Simulation summary

Experimentally, SiO2 (amorphous) has an ionisation energy of 9.4 eV. When the (10-11) surface of alpha-quartz SiO2 (P3121) is calculated with r2SCAN, the VBM depth below vacuum is 8.32 eV.
When B4N4Zn (P-3m1, trigonal) is calculated with r²SCAN+rVV10, for the best-conducting or the mean polarisation, the interband onset energy (interband ε₂ = 1, best-conducting or average polarisation) is 2.40 eV and the lowest plasmon excitation energy (polarization-averaged or polarized along the best-conducting direction) is 1.49 eV.
When AgNSc3 (Pm-3m, cubic) is calculated with r2SCAN, the shear modulus is 61 GPa and the E is 154 GPa.
We ran PBEsol on Ni2AsS (P-6m2) and found that its density ρ is 6.97 g/cm3, its energy relative to competing phases is 78 meV/atom and its density of states at the Fermi energy is 0.68 per eV per atom.
We ran Boltzmann equation in r²SCAN on A-site-ordered spinel Cr4CuInS8 (temperature: 300) and found that its mean ratio of phonon line width to phonon frequency at 300 K (DFT-BTE, r2SCAN) is 0.80 % and its ratio of coherence conductivity κc to total lattice thermal conductivity κL at 300 K (BTE with the r2SCAN functional) is 1.61 %.
We ran r2SCAN on the (11-21) surface of BaPd5 (P6/mmm) and found that its surface energy γ is 1.24 J/m².
When Cu4MgNb2Te8 (I-42m, tetragonal) is calculated with r2SCAN, the calculated bandgap energy is 1.09 eV.
When O6RbTeV (Ima2, orthorhombic) is calculated with r²SCAN+U, the shear modulus is 72 GPa and the E is 175 GPa.
When B2Be2O5 (Pbcn, orthorhombic) is calculated with r2SCAN, the density ρ is 3.10 g/cm3, the energy relative to competing phases is 72 meV/atom and the cohesive energy is 6.49 eV/atom.
Experimentally, SeO2 (P42/mbc) has a volume of 14.75 Å³/atom (286 K, diffraction). We ran r²SCAN+rVV10 on SeO2 (P42/mbc) and found that its volume is 14.5 Å³/atom.
When RuTi3V (R3m, rhombohedral) is calculated with r2SCAN, the volume is 15.3 Å³/atom.
Experimentally, Mo2RuSe4 (Chevrel phase, R-3) has a band gap of 1.3 eV. When Mo2RuSe4 (P-1, triclinic) is calculated with r²SCAN+rVV10, the calculated smallest direct band-gap energy Eg,dir is 0.55 eV.
When NaN3 (Pnnm) is calculated with r2SCAN, the volume is 13.9 Å³/atom.
When Ag2AsCuS4 (I-42m, tetragonal) (temperature: 300) is calculated with r2SCAN, the max. principal κL (300 K, BTE, r2SCAN) is 0.76 W/m·K, the direction-averaged phonon thermal conductivity of the isotopically pure crystal at 300 K from the Boltzmann transport equation with r2SCAN is 0.68 W/m·K, the relative weight of four-phonon processes in the scattering of heat-conducting phonons at 300 K (r2SCAN Boltzmann transport) is 28.0 %, the cutoff MFP giving half of the total lattice thermal conductivity at 300 K by the BTE with the r2SCAN meta-GGA is 4.0 nm, the κL along a at 300 K (BTE, r2SCAN) is 0.76 W/m·K and the b-axis κl at T = 300 K obtained by solving the BTE with the r²SCAN functional is 0.76 W/m·K.
When the (210) surface plane of CdTe2 (Pa-3, cubic) is calculated with r²SCAN+rVV10, the surface energy γ is 0.43 J/m².
When As2Sc3Te (P63/mmc, hexagonal) is calculated with r2SCAN, the volume is 22.0 Å³/atom.
We ran PBEsol on Sc2Nb2SnC3 (P63/mmc) and found that its density ρ is 6.40 g/cm3, its energy relative to competing phases is -43 meV/atom and its density of states at the Fermi energy is 0.23 per eV per atom.
When ordered K0.75Na0.25GaO2 (Pca21, orthorhombic) is calculated with a learned potential, harmonic, on a structure that the potential relaxed and DFT didn't, the MLIP-predicted lowest ω_opt(Γ) (< 0 if imaginary) is 46 cm⁻¹, the ω_max(Γ) (MLIP, no LO-TO splitting) is 809 cm⁻¹, the MLIP-predicted frequency of the softest cell-doubling mode (negative for an unstable mode) is 35 cm⁻¹, the most negative phonon frequency (MLIP, 0 if no imaginary modes) is 0 cm⁻¹, the upper limit of the phonon spectrum predicted by an ML potential is 809 cm⁻¹ and the first moment of the normalised phonon DOS from a machine-learned potential is 323 cm⁻¹.
When GaGeO2Sc2 (P-4m2, tetragonal) is calculated with PBEsol, the shear modulus is 45 GPa and the E is 118 GPa.
When Mo2S6Si (P-3m1, trigonal) is calculated with r²SCAN+rVV10, the shear modulus is 37 GPa and the E is 91 GPa.
We ran r²SCAN+rVV10 on Ir4RuSe4Te6 (C2/m, monoclinic) and found that its shear modulus is 58 GPa and its E is 147 GPa.
We ran r²SCAN+rVV10 on LiMgGa2AlTe4 (P21/c) and found that its energy relative to competing phases is 26 meV/atom.
We ran HSE06 on InPS2Zn2 (Imm2, orthorhombic) and found that its calculated smallest direct band-gap energy Eg,dir is 2.27 eV and its calculated E_gap with SO coupling is 2.27 eV.
We ran r2SCAN on the (010) surface of OsIr2ZnGa2Ge2 (Pnn2) and found that its WF is 4.74 eV.